Computed values

Pd, (001)-oriented surface, 13.7 Å film / r2SCAN+SOC / work function: 5.09 eV; vs experiment: Pd (Fm-3m): work function = 5 eV (polycrystal, preferred literature value)
Co in Fm-3m, (001)-oriented surface, 8.7 Å film / r2SCAN / work function: 4.41 eV; vs experiment: Co (fcc, Fm-3m): work function = 5 eV
HfWO<sub>4</sub> in Cmmm, (010)-oriented surface, 3.5 Å film / PBEsol / work function: 4.65 eV
Pd<sub>2</sub>Au<sub>3</sub>, (100)-oriented film, about 8 Å thick ({211} on the underlying cubic axes), with Co for the outermost Pd / PBEsol / work function: 4.75 eV
rock-salt ZrN in Fm-3m, (001) surface, 6.8 Å film / r2SCAN (remark: doubtful: the k-mesh, or the interpolation on it, may be too coarse) / work function: 2.13 eV; vs experiment: ZrN (Fm-3m): work function = 3.9 eV
CoFe in Cmme, (010) surface, 6.0 Å film / revPBE / work function: 4.51 eV
Zr<sub>2</sub>CN in P4/mmm, (110)-oriented surface, 7.0 Å film / AM05 / work function: 2.75 eV
Au3Li in Pm-3m, (111) surface, 4.6 Å film / PBE / work function: 4.50 eV
Sb<sub>2</sub>Te<sub>3</sub> in Immm, (100)-oriented surface, 6.5 Å film / PBEsol / work function: 4.70 eV; vs experiment: Sb2Te3 (R-3m): work function = 4.45 eV
Hf<sub>2</sub>GeSi<sub>3</sub> in C2, (100)-oriented surface, 6.6 Å film / PBEsol / work function: 4.14 eV
ScInN<sub>2</sub> in R-3m, (10-10)-oriented surface, 5.6 Å film / WC / work function: 4.46 eV
Cd2AsBr in No. 160, nanosheet, 2 layers / PBE+D3(BJ) (remark: doubtful) / work function: 4.53 eV
C40 VSi<sub>2</sub>, (0001)-oriented surface, 4.2 Å film / r2SCAN / work function: 4.36 eV; vs experiment: VSi2 (P6222): work function = 3.2 eV (298 K)
NbNi3 in Pmmn, (100) surface, 4.2 Å film / PBEsol / work function: 4.89 eV
PdNiSi<sub>4</sub> in R-3m, (11-20)-oriented surface, 7.9 Å film / PBEsol / work function: 4.71 eV
ScS, (110)-oriented film, about 11 Å thick / r2SCAN / work function: 2.86 eV
LaIr2As2 in P4/nmm, (100) surface, 6.5 Å film / PW91 / work function: 3.95 eV
rock-salt HfN in Fm-3m, (001)-oriented surface, 11.3 Å film / PBE / work function: 2.24 eV; vs experiment: HfN (Fm-3m): work function = 3.7 eV
NbSe2, As substituting for Se in a sheet, 3.12% As / optB88-vdW (remark: doubtful: the cells may differ in a second way, such as a distortion that only some of them made, so their differences needn't come from the stated change) / work function: 5.61 eV
NiAs-type PtBi, (11-20)-oriented surface, 4.4 Å film / PBEsol / work function: 3.61 eV
PdAu in P2/m, (001)-oriented surface, 11.5 Å film / PBEsol / work function: 5.43 eV
ZrTe<sub>2</sub> in P-3m1, freestanding sheet, 1 layer / LDA / work function: 5.08 eV
Mo, (110)-oriented surface, 20.1 Å film / PBE / work function: 4.54 eV; vs experiment: work function = 4.95 eV ((110) face)
Ca<sub>2</sub>Au<sub>2</sub>Pb in P4/mbm, (100)-oriented surface, 11.7 Å film / PBE / work function: 2.50 eV
CoCuAl<sub>2</sub> in Cmmm, (010)-oriented surface, 14.0 Å film / r2SCAN / work function: 4.54 eV
Ta2AsP in Imm2, (010) surface, 8.6 Å film / PBEsol / work function: 4.77 eV
NiSb2 in Pnnm, (010) surface, 15.9 Å film / LDA / work function: 4.63 eV
MoCo, (101)-oriented film, about 8 Å thick ({111} on the underlying cubic axes), with Rh for the outermost Co / PBE / work function: 5.40 eV
rock-salt TiC in Fm-3m, (001) surface, 10.7 Å film / PBEsol / work function: 4.68 eV; vs experiment: work function = 3.8 eV ((001) face, experiment quoted from Oshima et al.)
NiFe, (101)-oriented film, about 10 Å thick ({111} on the underlying cubic axes), with Mn for the outermost Fe / PBEsol / work function: 4.89 eV
Fe, (111)-oriented film, about 7 Å thick / PBEsol / work function: 4.13 eV
ZrTaC<sub>2</sub> in R-3m, (11-20)-oriented surface, 8.0 Å film / PBEsol / work function: 3.65 eV